Calculations on α-gallium phosphate with MACE-MPA-0+D3(BJ) (machine-learned potential) yield an average volume per atom of 13.0 Å^3/atom. In experiments on it, the volume is 12.74 Å³/atom (293 K, diffraction).
With PBE, we obtain for MgCuN (No. 216) an average volume per atom of 11.4 Å^3/atom.
Calculations on TaWCo6 (No. 187) (-2.4% biaxial strain in the (11-20) plane) with EAM (force field) yield an average volume per atom of 12.2 Å^3/atom.
Calculations on trigonal tellurium (at 1.5 GPa) with PBE+rVV10L yield an average volume per atom of 31.9 Å^3/atom. In experiments on Te (P3121) at ambient pressure, the volume is 33.99 Å³/atom (diffraction).
Calculations on Al2PN (P-4m2) with RPBE yield an average volume per atom of 15.3 Å^3/atom.
With PET-OMAD-S (machine-learned potential), we obtain for PdPtSi2 (No. 31) an average volume per atom of 14.7 Å^3/atom.
Calculations on NbWO4 (Cmmm) with PBEsol yield an average volume per atom of 11.3 Å^3/atom.
Calculations on CaSrTi2O6 (Amm2) (-3% biaxial strain in the (001) plane) with PET-OMat-S (machine-learned potential) yield an average volume per atom of 11.8 Å^3/atom.